DFT results

PbF2 (Fm-3m) / GW (G0W0 from PBE) / calculated band gap 6.45 eV [experimental value: band gap = 5.84 eV (298 K, reflectance)]
LiCaSb (#129), (001) in-plane biaxial strain of +2% / PET-OMat-S+D3(BJ) (machine-learned potential) / strain-induced change in total energy 4.434 meV per atom / half-trace of the in-plane stress tensor (compression negative) 1.421 GPa
SnSi7 (#160), (0001) in-plane biaxial strain of -1% / PBEsol / calculated band gap 0.00 eV
LiAl (#123) / PBE / N(E) within ~0.2 eV of E_F 0.259 states/eV per atom / average electron speed at the Fermi level 10.93 10⁵ m/s